* Hg3Zn2S4Te (R3m): hybrid DFT (HSE06) calculated electronic band gap 0.5 eV
* V2AlC MAX phase (P63/mmc), +3% uniaxial strain along [1-100]: DFT (r2SCAN) mean atomic volume 12 Å³/atom
* YAgSe2 (P-421m): DFT-PBEsol mean atomic volume 23 Å³/atom
* InP (P42/mnm): DFT-PBEsol mean atomic volume 27 Å³/atom; vs expt.: InP (F-43m): volume = 25.03 Å³/atom (diffraction)
* InBiSe2 (R3m): PET-OMAD-S (machine-learned potential) (remark: without LO-TO splitting) maximum zone-center phonon frequency (no LO-TO splitting) 139 cm⁻¹
* Y3AgAuIn (I4/mmm): DFT-PBEsol aggregate compressional wave velocity V_P 3.882 km/s, polycrystalline transverse sound velocity 2.014 km/s, Debye characteristic temperature from elastic data 233.9 K
* Ru2Si (P-62m), with the lattice vectors of Co2Si: PBEsol+SOC density of states within about 0.2 eV of the Fermi energy 0.590 states/eV per atom
* BaAg2VS4 (I222): DFT (LDA) (remark: doubtful: it includes the strain energy of another functional's geometry) ΔH_f -0.9 eV/atom